r²SCAN predicts that a cobalt-on-platinum substitution (site 4 of 4) in AuPt₉V₂ in No. 123 (1 in 18) (remark: doubtful) has a density of states within about 0.4 eV of the Fermi level of 0.809 states/eV per atom, a spin polarisation near the Fermi level of -8.20 %, a net spin moment of the cell of 2.866 μB and a largest spin moment on one atom of 2.173 μB.

HSE06 predicts that VTi₂C₂ in No. 12 has a density of states within about 0.4 eV of the Fermi level of 0.402 states/eV per atom.

HSE06 gives MnRbAs in No. 129 (remark: doubtful: this method may have relaxed the cell to another structure than the given one) a density of states within about 0.4 eV of the Fermi level of 0.237 states/eV per atom and a largest spin moment on one atom of 4.099 μB. As measured, it has an ordered moment of 4.05 μB (for Mn, at 10.6 K, by neutron diffraction).

PBEsol+D3(BJ) gives a lead-on-arsenic substitution in AsP in No. 11 (1 in 16) a density of states within about 0.4 eV of the Fermi level of 0.158 states/eV per atom.

r²SCAN-L predicts that neutral antisite palladium on the gold sublattice (next to 5 Au and 5 Zr) in Au₃PdZr₂ in No. 99 (24-atom cell) has a density of states within about 0.4 eV of the Fermi level of 0.439 states/eV per atom.

PBEsol gives Mo₅W₃ in No. 229 a density of states within about 0.4 eV of the Fermi level of 0.598 states/eV per atom.

LDA gives 1T-PtSe2 in P-3m1 a density of states within about 0.4 eV of the Fermi level of 0.272 states/eV per atom.

HSE06 predicts that SnNb₃S₆ in No. 182 has a density of states within about 0.4 eV of the Fermi level of 0.263 states/eV per atom.